First-principles data

According to r²SCAN, Ca3K2Si3O10 [#2] has an elastic constant (C44) of 49.9 GPa, an elastic constant (C55) of 42.8 GPa, an elastic constant (C66) of 46.7 GPa, an elastic constant (C14) of -7.1 GPa, an elastic constant (C15) of -5.2 GPa and an elastic constant (C16) of -8.8 GPa.
According to r²SCAN+rVV10, Sr3AuSn3Bi2 [P-62m] has an interband ε2 (0.5 eV) of 50, an interband ε2 (0.75 eV) of 32, an interband ε2 (1 eV) of 30, an interband ε2 (1.25 eV) of 16, an interband ε2 (1.5 eV) of 12 and an interband ε2 (2 eV) of 16.
At the r²SCAN+rVV10 level, CoSeCl [#156] shows a mean electron mass of 1.30 electron masses.
According to r²SCAN+rVV10, InScMgSe3 [#63] has a quadrupole coupling size (Sc) of 15.4 MHz, a highest NQR line (Sc) of 3.31 MHz, a field gradient Vzz (In) of -2.99 ×10²¹ V/m², a field gradient's asymmetry (In) of 0.07, a quadrupole coupling size (In) of 55.8 MHz and a highest NQR line (In) of 9.30 MHz.
At the r²SCAN + SOC level, V2TlSbO8 [#62] shows a r2SCAN gap with the coupling of 3.34 eV.
At the r²SCAN+rVV10 level, Y6AsTe5 [C2/m] shows an elastic constant (C46) of 21.7 GPa.
At the r²SCAN level, Al3IrY2 [#194] shows a site moments (Y) of 0.10 μB.
According to r²SCAN+rVV10, La4YBi5 [I4/m] has an interband ε2 (3 eV) of 13 and an interband ε2 (5 eV) of 10.
At the r²SCAN+rVV10 level, CrTa2Se6 [C2/m] shows a quadrupole coupling size (Ta) of 1206 MHz and a highest NQR line (Ta) of 258 MHz.
According to r²SCAN, Al5MgSc2 [#38] has a volume of 18 Å³ per atom.
At the r²SCAN+U shifted to the HSE06 gap level, Co2NaAs3O10 [#2] shows a refractive index at long wavelengths of 1.80, an electronic permittivity of 3.24, a refractive index at 589 nm of 1.83, a birefringence at long wavelengths of 0.034, a birefringence at 589 nm of 0.036 and a Abbe number of 36.
At the r²SCAN+rVV10 level, CH3O3PSn [#14] shows a field gradient Vzz (Sn) of -26.9 ×10²¹ V/m², a field gradient's asymmetry (Sn) of 0.16, a field gradient Vzz (C) of -0.21 ×10²¹ V/m², a field gradient's asymmetry (C) of 0.81, a field gradient Vzz (P) of -2.90 ×10²¹ V/m² and a field gradient's asymmetry (P) of 0.12.
According to r²SCAN, GaRhSb [#216] has a volume of 19 Å³ per atom.
According to r²SCAN, Al2In4Sr3 [#12] has a field gradient Vzz (Al) of 1.39 ×10²¹ V/m², a field gradient's asymmetry (Al) of 0.50, a quadrupole coupling size (Al) of 4.94 MHz and a highest NQR line (Al) of 1.42 MHz.
According to r²SCAN+U, VCrO4 [#12] has an elastic constant (C11) of 319 GPa, an elastic constant (C12) of 107 GPa, an elastic constant (C13) of 89.5 GPa, an elastic constant (C22) of 351 GPa, an elastic constant (C23) of 85.4 GPa and an elastic constant (C33) of 234 GPa.
At the r²SCAN+rVV10 level, PdNb2Te5 [#12] shows a volume of 26 Å³ per atom.
According to r²SCAN, AlAg2Sc [#194] has a volume of 19 Å³ per atom. Experimentally, AlAg2Sc (Fm-3m) has a volume of 17.68 Å³/atom (diffraction).
At the r²SCAN+rVV10 level, CH3NH3SnI3 [#6] shows a mean Bader basin volume (N) of 13.5 Å³, a mean Bader basin volume (H) of 5.6 Å³, a mean Bader basin volume (Sn) of 24.4 Å³, a mean Bader basin volume (C) of 10.8 Å³ and a mean Bader basin volume (I) of 52.0 Å³.
At the r²SCAN + SOC level, Cs3TeO4Cl [P-43m] shows a r2SCAN gap with the coupling of 3.76 eV.
At the r²SCAN+U level, Fe2Ti3SbP6O24 [#1] shows a sizes of spin moments (with spin-orbit coupling, Fe) of 3.53 μB and a net spin moment (with spin-orbit coupling) of 9.00 μB per formula unit.
According to r²SCAN, NiMnYP2 [#119] has a calculated band gap of 0.0 eV.
At the HSE06 level, Rb2N3I [#127] shows a calculated least direct gap of 5.45 eV, a calculated band gap with spin-orbit coupling of 5.11 eV and a calculated least direct gap with spin-orbit coupling of 5.11 eV.
At the r²SCAN level, ZrAgZn [P-6m2] shows a colour CIELAB (L*) of 85, a colour CIELAB (a*) of 0.00, a colour CIELAB (b*) of 2 and a colour CIELAB (C*) of 2.
At the r²SCAN level, PtSrAs [#187] shows a states at the Fermi level per eV per atom of its element (Sr 4d) of 0.25, a states at the Fermi level per eV per atom of its element (Pt 5d) of 0.47, a states at the Fermi level per eV per atom of its element (As 4s) of 0.031 and a states at the Fermi level per eV per atom of its element (As 4p) of 0.60.